{"compound": "Ca2FeMoBi4", "space_group": "P-4m2", "system": "at 1.5 GPa", "method": "PBEsol", "density of states within about 0.2 eV of the Fermi level [states/eV per atom]": 0.697, "spin polarisation near the Fermi level [%]": -17.27, "largest spin moment on one atom [μB]": 2.598}
{"compound": "LiH", "space_group": "Fm-3m", "experiment": "formation enthalpy -90.66 kJ/mol (298 K, heats of hydrolysis of LiH and Li in a closed bomb calorimeter)", "method": "PBE", "energy of formation [eV per atom]": -0.47}
{"compound": "tetragonal Rh2Cu", "space_group": "I4/mcm, #140", "system": "+1% biaxial strain in the (100) plane", "method": "PBE", "density of states within about 0.2 eV of the Fermi level [states/eV per atom]": 1.380, "spin polarisation near the Fermi level [%]": -15.76, "largest spin moment on one atom [μB]": 0.859, "energy relative to the unstrained cell [meV/atom]": 0.588, "mean in-plane stress, positive in tension [GPa]": 0.560}
{"compound": "Bi2Te3", "system": "free-standing 2D crystal", "method": "rSCAN", "calculated smallest direct gap [eV]": 1.451}